Calculated properties

Formula  Symmetry  Case  Functional  Average volume per atom [Å³ per atom]  expt.
cubic tungsten  Pm-3n, #223  +1% [110] uniaxial strain  MACE-MPA-0 (machine-learned potential)  16  unstrained W (Pm-3n): volume 16.42 Å³/atom (diffraction)
monoclinic Mg<sub>6</sub>SSe<sub>2</sub>Te<sub>3</sub>  Pm, #6  -  PET-OMAD-S (machine-learned potential)  29  -
tetragonal BaCaPF  P4/nmm, #129  -  HSE06  26  -
trigonal InGeSbI<sub>6</sub>  P312, #149  -  r2SCAN+SOC  43  -
V3Cu2  I4/mmm  at 4 GPa  PBEsol  12  -
zinc-blende beryllium telluride  -  -  PBEsol+D3(BJ)  21  -
tetragonal ordered Cd<sub>0.8</sub>Hg<sub>0.2</sub>Se<sub>0.2</sub>Te<sub>0.8</sub>  I-4, #82  -1.2% [110] uniaxial strain  r2SCAN0+SOC  33  -
rhombohedral ordered Cd<sub>0.5</sub>Hg<sub>0.5</sub>Se  R3m, #160  -  PET-MAD-S 1.6 (machine-learned potential)  29  -
NiGe  P4/nmm  -  PET-MAD-S 1.6 (machine-learned potential)  13  NiGe (Pnma): volume 13.40 Å³/atom (diffraction)
monoclinic InPS<sub>3</sub>  C2/m, #12  -  PET-OMAD-S+D3(BJ) (machine-learned potential)  20  -
tetragonal ordered Cd<sub>0.75</sub>Zn<sub>0.25</sub>Se  I-42m, #121  -  Stillinger-Weber (force field)  26  -
tetragonal beryllium zinc sulfide (BeZnS<sub>2</sub>)  I-42d, #122  -  PBEsol  16  -